| Formula | Symmetry | System | Theory | Remark | Result | measured |
|---|---|---|---|---|---|---|
| Ba2AgIn2O6 | C2/m | - | MVS | - | density of states within about 0.4 eV of the Fermi level 0.213 states/eV per atom | - |
| AlB2-type manganese diboride | P6/mmm | shear strain of +3.38% between the [1-100] and [0001] directions | HSE06 | - | density of states within about 0.4 eV of the Fermi level 0.070 states/eV per atom | - |
| HfNbSnS6 | P-31c | - | r²SCAN+D3(BJ) | - | density of states within about 0.4 eV of the Fermi level 0.235 states/eV per atom; energy relative to the P312 order 0.795 meV/atom | - |
| Mo4TiSTe9 | Cm | - | r²SCAN+rVV10 | - | density of states within about 0.4 eV of the Fermi level 0.336 states/eV per atom | - |
| Pb4Si7C | P3m1 | - | MGGAC | - | density of states within about 0.4 eV of the Fermi level 0.147 states/eV per atom | - |
| MnFeCo20Pt2 | Amm2 | - | HSE06 | - | density of states within about 0.4 eV of the Fermi level 0.335 states/eV per atom; spin polarisation near the Fermi level -32.54 %; largest spin moment on one atom 3.668 μB | - |
| Ta2Sn2S7Se | P3m1 | at 1 GPa | LDA | - | density of states within about 0.4 eV of the Fermi level 0.309 states/eV per atom | - |
| GeIn2S2Te2 | Pmm2 | 0.5 GPa | PBEsol | - | density of states within about 0.4 eV of the Fermi level 0.284 states/eV per atom | - |
| dicobalt boride | Fddd | FM state | r2SCAN | - | density of states within about 0.4 eV of the Fermi level 0.728 states/eV per atom; spin polarisation near the Fermi level -58.41 %; largest spin moment on one atom 1.437 μB | Co2B (tetragonal I4/mcm): ordered moment = 0.76 μB (for Co, magnetization) |
| MoCoGe | Pnma | - | PBEsol | - | density of states within about 0.4 eV of the Fermi level 0.935 states/eV per atom | - |
| MnCo2Pd9 | P4/mmm | - | TM | - | density of states within about 0.4 eV of the Fermi level 1.121 states/eV per atom; spin polarisation near the Fermi level -45.40 %; largest spin moment on one atom 3.883 μB | - |
| TaW4TiN6 | P-6m2 | - | HSE06 | - | density of states within about 0.4 eV of the Fermi level 0.335 states/eV per atom | - |
| TaW3Se8 | P-6m2 | +2% [11-20] uniaxial strain | MVS | - | density of states within about 0.4 eV of the Fermi level 0.187 states/eV per atom | - |
| Sc2Hf5ZrN8 | I4/mmm | under biaxial strain of -3% in the (110) plane, other dimensions fixed | r²SCAN-L | - | density of states within about 0.4 eV of the Fermi level 0.272 states/eV per atom | - |
| W3GaC2 | P6_3/mmc | 4 GPa | AM05 | - | density of states within about 0.4 eV of the Fermi level 0.590 states/eV per atom | - |
| ZrTi6Sn4 | R-3m | +2% biaxial strain in the (0001) plane | LDA | - | density of states within about 0.4 eV of the Fermi level 1.125 states/eV per atom | - |
| Fe9Al8In4 | P1 | +0.75% (100) biaxial strain | HSE06 | - | density of states within about 0.4 eV of the Fermi level 0.224 states/eV per atom; spin polarisation near the Fermi level -16.08 %; largest spin moment on one atom 2.796 μB | - |
| In5BP4Sb2 | Cm | - | PBEsol | - | density of states within about 0.4 eV of the Fermi level 0.095 states/eV per atom | - |
| Ti4MoGeSi2 | Cmcm | - | HSE06 | - | density of states within about 0.4 eV of the Fermi level 0.504 states/eV per atom | - |
| Pt7Ni2 | P-31m | ferromagnetic (11-20) sheets with alternating magnetization | r2SCAN | - | density of states within about 0.4 eV of the Fermi level 0.908 states/eV per atom; largest spin moment on one atom 1.171 μB | - |
| Sn3CuAu2 | R-3c | - | PBEsol | - | density of states within about 0.4 eV of the Fermi level 0.352 states/eV per atom | - |
| TiFe2In | P4/mmm | ↑↑↓↓ spin order | HSE06 | - | density of states within about 0.4 eV of the Fermi level 0.384 states/eV per atom; largest spin moment on one atom 2.714 μB | - |
| TaMo3O8 | R-3 | - | HSE06 | - | density of states within about 0.4 eV of the Fermi level 0.172 states/eV per atom; spin polarisation near the Fermi level 100 % | - |
| TiW2Mo4Al | R-3m | 50% unlike-species pairs, R-3m ordering | vdW-DF-cx | - | density of states within about 0.4 eV of the Fermi level 0.900 states/eV per atom | - |
| Pd8Sn3 | C2/m | +1.5% [100] uniaxial strain | WC | doubtful: the average over energy may be far from the value at the Fermi level itself, and can even change the other way | density of states within about 0.4 eV of the Fermi level 0.446 states/eV per atom | - |
| Sr9Cd4Bi9 | Pbam | - | HSE06 | - | density of states within about 0.4 eV of the Fermi level 0.240 states/eV per atom | - |
| Ti6VAl5 | P2/m | - | WC | - | density of states within about 0.4 eV of the Fermi level 0.938 states/eV per atom | - |
| InB6N4As3 | Imm2 | on the lattice of InB6N4P3 | r2SCAN | - | density of states within about 0.4 eV of the Fermi level 0.065 states/eV per atom | - |
| Rh4NiAgZn6 | I4/mmm | - | PBEsol | - | density of states within about 0.4 eV of the Fermi level 0.456 states/eV per atom | - |
| Ti2TaMoC3 | P-1 | under biaxial strain of +1% in the (010) plane, other dimensions fixed | HSE06 | - | density of states within about 0.4 eV of the Fermi level 0.329 states/eV per atom; energy relative to the unstrained cell 3.972 meV/atom; mean in-plane stress, positive in tension 5.442 GPa | - |
| TaCo4Ge6 | I-42m | with the lattice vectors of HfCo4Ge6 | r2SCAN | doubtful: the average over energy may be far from the value at the Fermi level itself, and can even change the other way | density of states within about 0.4 eV of the Fermi level 0.500 states/eV per atom | - |
| MoSn3S7Te | P3m1 | - | MS2 | - | density of states within about 0.4 eV of the Fermi level 0.379 states/eV per atom | - |